Computed values

Cu₃Ni₃S₈ in #166, neutral vacancy on the Ni sublattice, 28-atom supercell, referenced to the pure elements
functional: r²SCAN+rVV10
formation energy: 3.24 eV

Ni₃GeSe₄ in #38
functional: DFT-PBEsol
calculated energy gap: 0.00 eV

Ti₃Nb₂ZrGe₂Si in #38
functional: DFT (r2SCAN)
volume per atom: 16.8 Å3/atom

TiNbWN3 in P3m1, neutral Nb-on-W antisite, 24-atom cell, from the pure elements
functional: WC
remark: doubtful: it includes the strain energy of another functional's geometry
formation energy: -1.85 eV

chalcopyrite InAgS₂ in #122, Sc at the Ag position, 1 of 8 replaced
functional: PET-OMat-S (machine-learned potential)
substitution energy E_sub: -1.88 eV

PtHfGe(101̄0) surface in #189, slab thickness = 17.4 Å
functional: HISS
remark: doubtful: it includes the strain energy of another functional's geometry
surface energy: 2.41 J m⁻²

ZnBe₂Te₃(010) surface in #9, slab thickness = 18.3 Å
functional: DFT (r2SCAN)
surface energy: 0.39 J m⁻²

Co₂P₂O₇ in #14
functional: hybrid DFT (HSE06)
remark: not the ground state
cell length a: 4.505 angstrom
lattice parameter b: 9.843 angstrom
cell length c: 5.453 angstrom
observed: a = 8.924, b = 8.366, c = 9.016 Å (monoclinic alpha, P21/c setting, powder X-ray diffraction, on the paper's own axes)

HfNb2Se6, Ta substituting for Nb in a sheet, 1 in 6
functional: optB88-vdW
remark: doubtful: it includes the strain energy of another functional's geometry
substitution energy E_sub: -0.32 eV

InNi₄Sb(010) surface in #63, slab thickness = 8.7 Å
functional: PBEsol+DMFT
calculated energy gap: 0.00 eV

BaAg2GeS4 in I222, neutral Ge vacancy, 32-atom cell
functional: hybrid DFT (HSE06)
calculated widest gap in the density of states around E_F: 1.505 eV
calculated highest occupied to lowest unoccupied eigenvalue gap: 0.000 eV
observed: undoped BaAg2GeS4 (tetragonal, I-42m): band gap 2.02 eV

Sn₄Pb₄Te₅Se₃ in #8
functional: PET-OMAD-S (machine-learned potential)
remark: doubtful: it includes the strain energy of another functional's geometry
formation energy referenced to the P21/m phases of PbSnSe₂ and PbSnTe₂: 40.53 meV/atom

RhPtNi2Ge2 in P4mm, neutral Rh vacancy, 24-atom cell
functional: DFT (LDA)
density of states within about 0.4 eV of the Fermi energy: 0.423 states/eV per atom

InSiTe₃ in #162, Ru at the Te position, doped with 5.56% ruthenium
functional: r²SCAN+rVV10
average nearest-neighbor distance at the doped site: 2.282 angstrom
relative variation of the volume per atom: -5.576 %

Eu₂H₃Cl in #164
functional: DFT-PBEsol
calculated highest occupied to lowest unoccupied eigenvalue gap: 0.000 eV

Sn₂Al₂Si₂O₁₁ in #2
functional: SevenNet-l3i5+D3(BJ) (machine-learned potential)
E_f: -2.31 eV/atom

AgCo(101̄0) surface in #164, slab thickness = 9.3 Å
functional: DFT (r2SCAN)
magnetic moment per atom: 0.96 Bohr magnetons per atom

BiLa₂O₂ in #139, Lu at the Bi position, 1 of 5 replaced
functional: vdW-DF
remark: doubtful: a missing or small moment may come from starting with too little spin, or none
density of states within about 0.4 eV of the Fermi energy: 0.217 states/eV per atom

SnPd, (110) film, ca. 10 Å thick, outermost tin exchanged for germanium
functional: DFT (r2SCAN)
work function Φ: 4.44 eV

SnZnCu₂Se₄ in #121
functional: DFT (r2SCAN)
cell length a: 5.689 angstrom
cell length c: 11.43 angstrom
observed: a = 5.692 Å (polycrystal, powder X-ray diffraction)

Pb₃Zn₅Si₄ in #215
functional: rSCAN
remark: doubtful: it includes the strain energy of another functional's geometry
E_f: 0.38 eV/atom

HfNb2VC4 in I4/mmm
functional: MACE-MPA-0 (machine-learned potential)
c44: 150.0 GPa
Poisson's ratio (Voigt–Reuss–Hill average): 0.241
longitudinal sound speed in the polycrystalline material: 7.823 km s⁻¹
transverse elastic wave velocity in the polycrystal: 4.568 km s⁻¹
elastic Debye temperature θ_D: 675.6 K

CdC4N2H4Cl2 in C2/m, (100) surface, 11.5 Å film
functional: DFT (r2SCAN)
extent of the slab's atomic coordinates along the surface normal: 9.974 angstrom
shortest interatomic contact: 1.082 angstrom

PdAsS(001) surface in #198, slab thickness = 8.9 Å
functional: r²SCAN+SOC
remark: doubtful: it includes the strain energy of another functional's geometry
surface energy: 0.52 J m⁻²